DFT results

According to PBE, rhombohedral Ni4AgCuSn2 (space group R-3m, No. 166) has a cell volume per atom of 14.2 Å3/atom.

According to LDA, PbGe2C (space group R3m) (-1.6% biaxial strain in the (11-20) plane) has a cell volume per atom of 18.9 Å3/atom.

According to MS2, AgAl5Se8 (space group F-43m) has a cell volume per atom of 21.6 Å3/atom.

According to SevenNet-0 (machine-learned potential), tetragonal PbSiGe2 (space group P-4m2, No. 115) (-1% uniaxial strain along [110]) (remark: doubtful: it relaxed to a cell whose proportions differ from the given one's by over 8%) has a cell volume per atom of 27.5 Å3/atom.

At the revTPSS level, rhombohedral Al5PAs4 (space group R3m, No. 160) shows a cell volume per atom of 22.5 Å3/atom.

Experimentally, CdO (Fm-3m) has a volume of 12.95 Å³/atom (diffraction). According to PBE+D3(BJ), wurtzite cadmium oxide has a cell volume per atom of 16.4 Å3/atom.

According to vdW-DF-cx, monoclinic AgAsBr4 (space group C2/m, No. 12) has a cell volume per atom of 28.0 Å3/atom.

In experiments on CuInTe2 (I-42d), the volume is 29.33 Å³/atom (diffraction). At the PBEsol+D3(BJ) level, tetragonal copper indium telluride (CuInTe2) (space group I-42d, No. 122) shows a cell volume per atom of 28.4 Å3/atom.